We ran GGA-PBEsol on SnGe4Se5 in No. 12 and found that its atomic volume is 22.4 A^3/atom.

When EuCu2Si2 in I4/mmm (at 16 GPa) is calculated with GGA-PBEsol, the atomic volume is 14.2 A^3/atom.

We ran r²SCAN on CrP in No. 109 (remark: doubtful) and found that its c-axis lattice parameter is 10.62 angstrom.

We ran rev-vdW-DF2 on Cu2NiSn in No. 123 (-4.5% uniaxial strain parallel to [110]) and found that its average DOS within approximately ±0.2 eV of the Fermi level is 0.412 states/eV per atom and its mean Fermi velocity ⟨vF⟩ is 7.400 10⁵ m/s.

We ran OFR2 on CuClI in No. 2 (+0.75% uniaxial strain parallel to [100]) and found that its average DOS within approximately ±0.2 eV of the Fermi level is 0.590 states/eV per atom.

When Rb2SiH5F in No. 107 is calculated with PET-MAD-S 1.6 (machine-learned potential), the lowest zone-center optical phonon frequency (negative if imaginary) is 80.14 cm^-1.

When CaInVF6 in No. 149 is calculated with LDA+U, the computed energy gap is 2.64 eV.

When AgCuNiO2 in Pnma is calculated with PBE+U, the lattice parameter a is 7.809 angstrom, the unit-cell edge length b is 2.984 angstrom and the c-axis lattice parameter is 11.02 angstrom.

We ran PET-OMat-S (machine-learned potential) on InY2Pd3 in No. 123 and found that its formation energy from the elements is -0.77 eV atom⁻¹.

We ran PET-OMAD-S (machine-learned potential) on Hf2ZrScNb4 in Cm and found that its highest zone-center phonon frequency of the computed cell is 210.5 cm^-1 and its E − E(Cmm2 order, 0% unlike pairs) is 0.182 meV atom⁻¹.

When Y6In3O2 in No. 139 (under biaxial strain of +2.4% in the (001) plane, other dimensions fixed) is calculated with HSE, the average DOS within approximately ±0.4 eV of the Fermi level is 0.379 states/eV per atom, the energy relative to the unstrained structure is 12.47 meV atom⁻¹ and the average in-plane stress (tensile positive) is 3.342 GPa.

We ran HSE on Ga2SiSe in No. 122 and found that its computed minimum vertical band gap is 1.880 eV and its median energy of optical excitations is 4.590 eV.

When Ga4AlP5 in No. 119 (at 1.5 GPa) is calculated with r²SCAN, the lattice parameter a is 3.838 angstrom, the c-axis lattice parameter is 27.09 angstrom, the density is 3.834 g/cm^3, the average nearest-neighbor distance is 2.348 angstrom, the shortest center-to-vertex distance in the P coordination polyhedron is 2.347 angstrom and the longest P bond length in the first coordination shell is 2.352 angstrom.

When Nb7Ni in R-3m (+0.5% uniaxial strain along [11-20]) is calculated with GGA-PBEsol, the atomic volume is 16.7 A^3/atom.

We ran WC on V5IrSi2 in P-4m2 and found that its computed energy gap is 0.00 eV.

When Ba2UCrO6 in No. 225 is calculated with TPSSh, the maximum site-projected spin moment is 2.739 μ_B.

We ran r²SCAN on Ca3Zn2Ga in No. 164 and found that its average DOS within approximately ±0.4 eV of the Fermi level is 0.534 states/eV per atom.

We ran rev-vdW-DF2 on WMo3Se8 in No. 187 (under biaxial strain of -2% in the (0001) plane) and found that its me* is 0.49 m0.

We ran r²SCAN on Pb3Sc2O6 in No. 139 and found that its formation energy from the elements is -2.25 eV atom⁻¹.

When ε-Au3In (under biaxial strain of +2.25% in the (001) plane) is calculated with GGA-PBEsol (remark: doubtful), the energy relative to the unstrained structure is 6.712 meV atom⁻¹.

When VCu3 in No. 194 is calculated with OFR2, the magnetic moment per atom is 0.00 μ_B/atom.

When CsAg2AuS2 in C2/c is calculated with GGA-PBEsol, the formation energy from the elements is -0.45 eV atom⁻¹.

When V2Fe3Sn3 in No. 47 is calculated with SevenNet-0 (machine-learned potential), the Voigt–Reuss–Hill shear modulus is 29.88 GPa, the Hill Young's modulus EH is 83.07 GPa, the Voigt-Reuss-Hill Poisson ratio ν_VRH is 0.390, the longitudinal sound velocity vl (polycrystalline) is 4.419 km/s, the transverse sound velocity vt of the polycrystalline aggregate is 1.877 km/s and the Debye characteristic temperature from elastic data is 254.4 K.

When Ni2AgPb in No. 225 is calculated with HSE, the average DOS within approximately ±0.4 eV of the Fermi level is 0.392 states/eV per atom.

When ZnSe in No. 194 is calculated with PET-MAD-S 1.6 (machine-learned potential), the atomic volume is 22.6 A^3/atom. When ZnSe (F-43m) is measured, the volume is 22.76 Å³/atom (diffraction).

When IrCu5 in No. 155 (under biaxial strain of -0.75% in the (10-10) plane) is calculated with LDA, the average DOS within approximately ±0.2 eV of the Fermi level is 0.454 states/eV per atom.

We ran PET-MAD-S 1.6+D3(BJ) (machine-learned potential) on orthorhombic AgAlO2 (+0.5% uniaxial strain parallel to [010]) and found that its energy relative to the unstrained structure is 0.110 meV atom⁻¹ and its σ (uniaxial, tension positive) is 0.525 GPa.

When In5GaAlP7 in No. 160 (under biaxial strain of +1.2% in the (0001) plane) is calculated with HSE, the computed minimum vertical band gap is 1.374 eV.

We ran HSE06+D3(BJ) on Sn4Ta4TeSe3 in I4mm (+1% biaxial strain in the (001) plane) and found that its average DOS within approximately ±0.4 eV of the Fermi level is 0.349 states/eV per atom, its energy relative to the unstrained structure is 1.932 meV atom⁻¹ and its average in-plane stress (tensile positive) is 1.607 GPa.

When LaBiIn2O6 in Pmn21 (+0.5% biaxial strain in the (010) plane) is calculated with HSE, the computed minimum vertical band gap is 4.073 eV and the median energy of optical excitations is 7.867 eV.

When Rb3SiTe3 in No. 12 is calculated with sX-LDA, the computed energy gap is 2.06 eV.

We ran GGA-PBEsol on VGe2 in No. 180 (under biaxial strain of +1% in the (0001) plane) and found that its energy relative to the unstrained structure is 2.733 meV atom⁻¹ and its average in-plane stress (tensile positive) is 3.109 GPa.